DFT results

DFT-PBEsol gives monoclinic K₃Cr₂P₃S₁₂ in P2₁/c, monoclinic a theoretical band gap Eg of 1.47 eV.
an optimally tuned hybrid with spin-orbit coupling gives orthorhombic Sr₂Si₅N₈ in Pmn2₁, orthorhombic (based on the r2SCAN crystal structure) a theoretical band gap Eg of 5.13 eV. Measurements on it find a band gap of 4.68 eV (orthorhombic, powder, diffuse reflection spectroscopy).
HSEsol gives tetragonal thallium indium ditelluride in I4/mcm, tetragonal a theoretical band gap Eg of 0.83 eV. Measurements on it find a band gap of 0.86 eV (indirect).
LAK predicts that cubic perovskite calcium titanate has a theoretical band gap Eg of 2.45 eV. In the lab, CaTiO3 (Pnma) shows a band gap of 3.6 eV (approximate).
rev-vdW-DF2 predicts that cubic cobalt diselenide in Pa3̄, cubic has a theoretical band gap Eg of 0.00 eV. Experimentally, CoSe2 (Pa-3) has a band gap of 0 eV (a metal, no gap).
OFR2 gives monoclinic Tl₂Te₃ (dithallium tritelluride) in Cc, monoclinic a theoretical band gap Eg of 0.41 eV. Measurements on Tl2Te3 (C2/c) find a band gap of 0.7 eV (single crystal, conductivity and Hall effect).
DD-r2SCANH gives monoclinic B₄C (boron carbide) in Cm, monoclinic (based on the r2SCAN crystal structure) a theoretical band gap Eg of 4.08 eV. In the lab, B4C (R-3m) shows a band gap of 2.09 eV (boron carbide, exact stoichiometry not stated; later revised value).
HSE06+D3 gives rhombohedral Tl₃AsSe₃ (thallium arsenic selenide) in R3m, rhombohedral a theoretical band gap Eg of 0.79 eV. As measured, Tl3AsSe3 (R3m) has a band gap of 1.3 eV.
BLYP gives antifluorite rubidium oxide a theoretical band gap Eg of 1.25 eV.
vdW-DF-cx gives Fe3Al2Si3O12 in Ia-3d a theoretical band gap Eg of 0.00 eV.
DFT-PBE gives YPtSb in F-43m a theoretical band gap Eg of 0.08 eV. Experiment gives YPtSb (F-43m) a band gap of 0.16 eV (high-temperature resistivity).
LAK predicts that orthorhombic TiOBr (titanium oxybromide) in Pmmn, orthorhombic has a theoretical band gap Eg of 0.55 eV. In experiments on TiOBr (Pmmn), the band gap is 2.0 eV (single crystal, transmittance edge).